Simulation summary

HSE06@PBE run on tetragonal HfZr2SiO8 [I-4], at 5 GPa finished: calculated E_gap = 6.2 eV
PBE+D3(BJ) run on orthorhombic AuLaH4 [Cmmm], at 4.5 GPa finished: calculated E_gap = 0.0 eV
HSE06 run on orthorhombic BN [Fmm2], at 4 GPa finished: calculated E_gap = 4.1 eV; vs observed: BN (phase not stated) at ambient pressure: band gap = 6.0 eV
HSE06@PBE run on trigonal Pt2TlS3 [P-3m1], ε_biax = +1.5% in the (0001) plane finished: calculated E_gap = 1.6 eV
GFN1-xTB (tight binding) run on PbSi3C2Ge2 [P3m1], at 2 GPa finished: calculated E_gap = 0.0 eV
PBE0@PBE run on orthorhombic Hf2GeSiO8 [Cmm2] finished: calculated E_gap = 5.4 eV
r2SCAN+rVV10 run on tetragonal AgO4I [I-42m], ε_biax = +2% in the (001) plane finished: calculated E_gap = 0.5 eV; vs observed: unstrained AgO4I (I41/a): band gap = 1.69 eV (direct)
HSE06@PBE run on HfPtS4 [P2/m] finished: calculated E_gap = 1.4 eV
SCAN run on tetragonal ZnSnO2 [P4/nmm] finished: calculated E_gap = 1.5 eV
PBE run on monoclinic ordered Hf0.25Ti0.75O2 [Cm] finished: calculated E_gap = 2.0 eV
HSE06@PBE run on Zn2GeSiN4 [P21], +4.5% biaxial strain in the (100) plane finished: calculated E_gap = 3.1 eV
SCAN run on beta-Sn finished: calculated E_gap = 0.0 eV; vs observed: band gap = 0 eV (a metal, no gap)
HSE06 run on AlI3, sheet, +1% biaxial strain in its plane (remark: doubtful: the step to a band edge, which was taken from another method's bands, may not hold here) finished: calculated E_gap = 3.4 eV
HSE06@PBE run on K2Sn2Se5 [C2/c], at 4.5 GPa (remark: doubtful: the k-points may have missed a band edge, or a crossing of bands) finished: calculated E_gap = 1.5 eV
r2SCAN run on orthorhombic CdTiO3 [Imma] finished: calculated E_gap = 2.4 eV; vs observed: CdTiO3 (phase not stated): band gap = 2.8 eV
revTPSS run on trigonal Nb2WCN2 [P3m1], uniaxial strain ε = +0.8% along [0001] finished: calculated E_gap = 0.0 eV
PBE run on orthorhombic KBiZr2O6 [Pmm2], uniaxial strain ε = +3.6% along [010] finished: calculated E_gap = 3.1 eV
GW (G0W0 from PBE) run on hexagonal WS2 [P6_3/mmc], ε_biax = +1.2% in the (0001) plane finished: calculated E_gap = 1.4 eV; vs observed: unstrained WS2 (P63/mmc): band gap = 1.35 eV (indirect)
PBE run on tetragonal FePt2Ni [P4/mmm], uniaxial strain ε = +1.2% along [001] finished: calculated E_gap = 0.0 eV
GW (G0W0 from PBE) run on FeMg3S8 [R-3], -4.5% biaxial strain in the (11-20) plane finished: calculated E_gap = 1.0 eV
PBEsol run on cubic perovskite PbHfO3, relaxed from Pm-3m finished: calculated E_gap = 2.3 eV; vs observed: PbHfO3 (perovskite, Pbam): band gap = 3.4 eV (optical measurement)
LDA run on rhombohedral Ag3CuCl2Br2 [R-3m], at 1 GPa finished: calculated E_gap = 0.0 eV
PBEsol run on vacancy-ordered double perovskite Cs2HfCl6, ε_biax = +1.5% in the (110) plane finished: calculated E_gap = 4.1 eV; vs observed: unstrained Cs2HfCl6 (Fm-3m): optical gap = 5.6 eV (powder, photoluminescence excitation maximum of the intrinsic 375 nm emission)
PBE run on orthorhombic ScBa2TaO6 [Amm2], in the unit cell of ScPb2TaO6 finished: calculated E_gap = 1.6 eV; vs observed: unstrained ScBa2TaO6 (Fm-3m): band gap = 4.66 eV (powder, diffuse reflectance)